DFT-r2SCAN run on SmRh3B [Pm-3m] finished: cell volume per atom = 15.1 Å^3/atom [measured: volume 14.76 Å³/atom (diffraction)]
PET-OMat-S (machine-learned potential) run on AlB3Sb4 [R3m] finished: cell volume per atom = 20.9 Å^3/atom
rVV10 run on C7H10O5 [P21] finished: cell volume per atom = 8.7 Å^3/atom [measured: volume 8.64 Å³/atom (293 K, diffraction)]
vdW-DF2 run on Cd3PbTe4 [Pm-3m] finished: cell volume per atom = 34.5 Å^3/atom
DFT-r2SCAN run on MgMn2C [R3m] finished: cell volume per atom = 12.5 Å^3/atom
rev-vdW-DF2 run on SbTeSe4 [C2/c], ε_biax = +0.75% in the (001) plane finished: cell volume per atom = 27.1 Å^3/atom
PET-OMat-S (machine-learned potential) run on FeIn2 [Fddd] (remark: not the ground state; doubtful: it relaxed to a cell whose proportions differ from the given one's by over 8%) finished: cell volume per atom = 20.1 Å^3/atom
DFT-PBEsol run on Hg4Zn3Se2Te5 [R3m] finished: cell volume per atom = 30.1 Å^3/atom
rVV10 run on C6H10Br2HgN2S4 [P-1] finished: cell volume per atom = 13.9 Å^3/atom [measured: volume 14.02 Å³/atom (293 K, diffraction)]
GFN1-xTB (tight binding) run on Cu7Ag [Fm-3m] finished: cell volume per atom = 14.6 Å^3/atom
DFT-HSE06 run on CdRuNi2C [P4/mmm], uniaxial strain ∥ [100]: +1.5% finished: cell volume per atom = 12.0 Å^3/atom
rev-vdW-DF2 run on TiSn2Pt2Se10 [C2/m], under an applied pressure of 6 GPa finished: cell volume per atom = 20.9 Å^3/atom
DFT-r2SCAN run on TiCoSi [P-62m] finished: cell volume per atom = 12.7 Å^3/atom
DFT-r2SCAN run on KNiO6I [P312], +2.4% uniaxial strain along [0001] finished: cell volume per atom = 14.6 Å^3/atom
DFT-PBEsol run on HfCuGa2 [Cmcm], under an applied pressure of 4 GPa finished: cell volume per atom = 15.0 Å^3/atom
DFT-PBEsol run on Nb5Au [C2/m] finished: cell volume per atom = 17.5 Å^3/atom
r2SCAN+rVV10 run on C2H12B2N2 [P21/c] finished: cell volume per atom = 7.1 Å^3/atom [measured: volume 7.55 Å³/atom (100 K, diffraction)]
DFT-r2SCAN run on Zr5Au3 [P4/mmm] finished: cell volume per atom = 20.8 Å^3/atom
DFT-HSE06 run on VIr3 [Pm-3m] finished: cell volume per atom = 13.6 Å^3/atom [measured: volume 13.85 Å³/atom (diffraction)]
DFT (LDA) run on CV2 [P-3m1], ε_biax = +1% in the (11-20) plane finished: cell volume per atom = 10.5 Å^3/atom [measured: unstrained CV2 (Pbcn): volume 10.99 Å³/atom (diffraction)]
PET-OMat-S (machine-learned potential) run on Hg4ZnTe5 [R-3m] finished: cell volume per atom = 28.2 Å^3/atom
DFT-PBEsol run on BaLi2GeSSe3 [P1] (remark: doubtful: it relaxed to a cell whose proportions differ from the given one's by over 8%) finished: cell volume per atom = 24.4 Å^3/atom
DFT-PBEsol run on Mg5Y [P4/mmm] finished: cell volume per atom = 23.7 Å^3/atom
DFT-r2SCAN run on TiBi2FeO6 [R-3], ε_biax = +3% in the (0001) plane finished: cell volume per atom = 13.0 Å^3/atom